Simulation summary

formula  symmetry  system  theory  remark  result  experiment
Hf2ZrSe3Te3  Cm  As substituting for Te (next to 3 Hf), 16.7% As  r2SCAN+rVV10  -  density of states within about 0.4 eV of the Fermi level 0.203 states/eV per atom  -
orthorhombic VNbS4  Cmmm  -  RPBE  -  density of states within about 0.2 eV of the Fermi level 0.658 states/eV per atom  -
rhombohedral AgCrS2  R3m  (11-20) facet, t_film = 7.1 Å  LDA  -  magnetic moment 0.75 μB/atom  -
WMoSSe3  Cm  neutral Mo interstitial, 24-atom cell, from the pure elements  r2SCAN+D3(BJ)  doubtful: it includes the strain energy of another functional's geometry  formation energy 3.15 eV  -
trigonal InAlN2  P3m1  (11-20) facet, t_film = 6.7 Å  r²SCAN  doubtful: it includes the strain energy of another functional's geometry  surface energy 1.53 J/m2  -
hexagonal CdZnSe2  P6_3mc  Br substitutional on Se (next to 1 Cd and 3 Zn), -1.5% biaxial strain in the (0001) plane (indexed on the ordered cell), 1 in 16  GGA-PBEsol  -  lattice constant a 4.068 Å; lattice constant c 14.02 Å; mean distance from the doped site to its 4 nearest neighbours 2.727 Å; change in volume per atom 1.442 %  -
rhombohedral MgZnO2  R-3m  (11-20) facet, t_film = 7.4 Å  HSE06@PBE  -  calculated smallest direct gap 2.696 eV  MgZnO2 (alloy, P63mc): band gap 4.5 eV (film)
fluorite-type CoSi2  Fm-3m  Ge substitutional on Si, x_Ge = 6.25%  GGA-PBEsol  -  density of states within about 0.4 eV of the Fermi level 0.353 states/eV per atom  -
monoclinic HfO2  P21/c  -  GGA-PBE  -  lattice constant a 5.161 Å; lattice constant b 5.212 Å; lattice constant c 5.353 Å  a = 5.116, b = 5.172, c = 5.295 Å (on the paper's own axes)
rhombohedral HgZnSeTe  R3m  -  Stillinger-Weber (force field)  -  shear modulus (Hill average) 20.70 GPa; Young's modulus (Hill average) 54.99 GPa; elastic constant C11 79.57 GPa; elastic constant C12 38.72 GPa; elastic constant C13 38.31 GPa; elastic constant C33 92.05 GPa  -
trigonal GaAlN2  P3m1  (11-20) facet, t_film = 4.7 Å  LDA  -  electron affinity 4.15 eV  -
monoclinic CdZnBr4  C2/m  2D sheet, thickness of 2 layers  PBE+D3  -  electron affinity 4.09 eV  -
TiMoS4  P-6m2  N substituting for S (next to 3 Ti), 1 in 16  r2SCAN+D3(BJ)  -  lattice constant a 3.244 Å; lattice constant c 12.17 Å; mean distance from the doped site to its 3 nearest neighbours 1.922 Å; change in volume per atom 0.033 %  -
TiVSi4  Amm2  -  GGA-PBE  -  volume 13.8 Å³/atom  -
1T-Nb2CS2  P-3m1  sheet, 2 layers  PBE+rVV10L  -  density of states within about 0.2 eV of the Fermi level 0.281 states/eV per atom  -
rhombohedral ScGa2AlO6  R3  N substitutional on O (site 2 of 2), x_N = 16.7%  rSCAN  -  net spin moment of the cell 1 μB; largest spin moment on one atom 0.293 μB  -